DFT results

Crystal  Space group  Case  measured  Functional  Remark  Result
Zn2STe  P-4m2  -2.25% biaxial strain in the (110) plane  -  PBE  -  V/N 24 Å³ per atom
monoclinic Cu3In2AlO6 (copper indium aluminum oxide)  No. 12  (001) in-plane biaxial strain of +1%  -  PBEsol  -  CBM effective mass 0.50 mₑ
orthorhombic Li4MoFe3P4 (lithium molybdenum iron phosphide)  No. 38  -  -  revPBE  -  DOS near EF (about ±0.4 eV) 0.483 states/eV per atom; degree of spin polarisation around EF -29.72 %; largest single-site spin moment (m_max) 1.384 Bohr magnetons
Hf6V3W4P  P63/mmc  -  -  PBE  -  largest single-site spin moment (m_max) 1.120 Bohr magnetons
Zr3Mo2N5  R-3m  -  -  optB88-vdW  -  calculated bandgap 0.0 eV
monoclinic AlInB2N4  No. 6  (010) in-plane biaxial strain of +1%  -  r²SCAN  -  CBM effective mass 0.35 mₑ
hexagonal MoCu5 intermetallic  No. 182  -  -  r²SCAN  -  heat of formation 0.3 eV per atom
rhombohedral GaTlSeTe  No. 160  -  -  PBE+D3(BJ)  -  heat of formation -0.2 eV per atom
tetragonal Sn2ZrTiO6 (tin zirconium titanium oxide)  No. 123  in the unit cell of Pb2ZrTiO6  -  PBEsol  -  calculated lowest direct bandgap 1.129 eV
rhombohedral ZrHfSnSrO6  No. 160  -  -  PBE  -  lattice parameter a 5.891 angstrom; lattice constant c 14.63 angstrom; D_calc 6.479 g/cc; mean NN distance 2.129 angstrom; shortest Hf–X distance (X in the first shell) 2.006 angstrom; first-shell Hf bond distance (max.) 2.197 angstrom
monoclinic NbV3O8 (niobium vanadium oxide)  No. 8  -  -  PBE+U  -  lattice parameter a 12.47 angstrom; lattice constant b 3.819 angstrom; lattice constant c 6.713 angstrom; β (conventional cell) 106.4 °
trigonal AlGa2PAs2  No. 156  -  -  PBE  -  harmonic mean of the directional hole effective masses 0.148 mₑ; Voigt–Reuss–Hill shear modulus 43.22 GPa; Young's modulus (Voigt–Reuss–Hill average) 106.9 GPa; elastic stiffness coefficient c11 132.5 GPa; elastic stiffness coefficient c12 39.10 GPa
orthorhombic TiMoCo intermetallic  No. 46  -  -  LDA  -  calculated bandgap 0.0 eV
tetragonal Sn3C2Ge  No. 119  +1% uniaxial strain parallel to [110]  -  PBE  -  V/N 21 Å³ per atom
V4GaS8  F-43m  -  -  SevenNet-0 (machine-learned potential)  -  heat of formation -0.9 eV per atom
Sc2O3  P-3m1  -  Sc2O3 (cubic, Ia-3): band gap 6.0 eV  GW (G0W0@PBE)  -  calculated lowest direct bandgap 5.674 eV
NaAu3Se2  P-3m1  -  -  PBEsol+D3(BJ)  -  bulk modulus B 35 GPa
wurtzite AlP  P63mc  -  -  GFN1-xTB (tight binding)  -  V/N 22 Å³ per atom
trigonal PbVCSn  No. 156  in the unit cell of PbSiCSn  -  r²SCAN  -  net spin moment 0.6 μ_B/atom
trigonal MoW3Se6Te2  No. 156  (0001) in-plane biaxial strain of -0.75%  -  MACE-MPA-0+D3(BJ) (machine-learned potential)  -  energy relative to the unstrained structure 1.296 meV atom⁻¹; half-trace of the in-plane stress tensor (compression negative) -1.313 GPa
orthorhombic MoWP2I2  No. 26  at 2 GPa  -  rev-vdW-DF2  -  DOS near EF (about ±0.4 eV) 0.583 states/eV per atom
orthorhombic ScSbO4  No. 65  shear strain of +3.6% between the [001] and [010] directions  -  PBE  doubtful: the differences between the cells may be largely numerical noise or rounding  harmonic mean of the directional hole effective masses 1.732 mₑ
La3Ti2AlO9  P-3m1  +4.5% shear strain between [0001] and [11-20]  -  PBEsol  -  net spin moment 0.0 μ_B/atom
hexagonal close-packed yttrium  -  at 1.5 GPa  -  PBEsol  -  volumetric strain -3.359 %
orthorhombic magnesium silicon arsenide  No. 33  in the unit cell of MgSiP2  -  PBE  -  mean NN distance 2.348 angstrom; average distance from the As site to its 4 nearest neighbors 2.411 angstrom
trigonal In3AsSb2  No. 156  (0001) in-plane biaxial strain of +0.5%  -  PBEsol  -  V/N 33 Å³ per atom
tetragonal Hf2Ni2Sn intermetallic  No. 127  -  -  PBE  -  lattice parameter a 7.075 angstrom; lattice constant c 3.396 angstrom; D_calc 11.59 g/cc; mean NN distance 2.640 angstrom
HfTi2VO8  Cm  -  -  LDA+U  -  largest single-site spin moment (m_max) 1.005 Bohr magnetons
rhombohedral germanium monosulfide  No. 160  -  -  RPBE  doubtful: it relaxed to a cell whose proportions differ from the given one's by over 8%; without LO-TO splitting  maximum zone-center phonon frequency (no LO-TO splitting) 252 cm⁻¹
hexagonal CoPtCu6 intermetallic  No. 187  -  -  LAK  -  DOS near EF (about ±0.2 eV) 0.417 states/eV per atom; degree of spin polarisation around EF -31.52 %; largest single-site spin moment (m_max) 2.044 Bohr magnetons
wurtzite zinc sulfide  -  uniaxial strain ∥ [1-100]: +3%, transverse dimensions constant  unstrained ZnS (P63mc): band gap 3.87 eV  HSE06@PBE  -  calculated lowest direct bandgap 3.027 eV
AuCdSi  Fmmm  -  -  AM05  -  DOS near EF (about ±0.2 eV) 0.368 states/eV per atom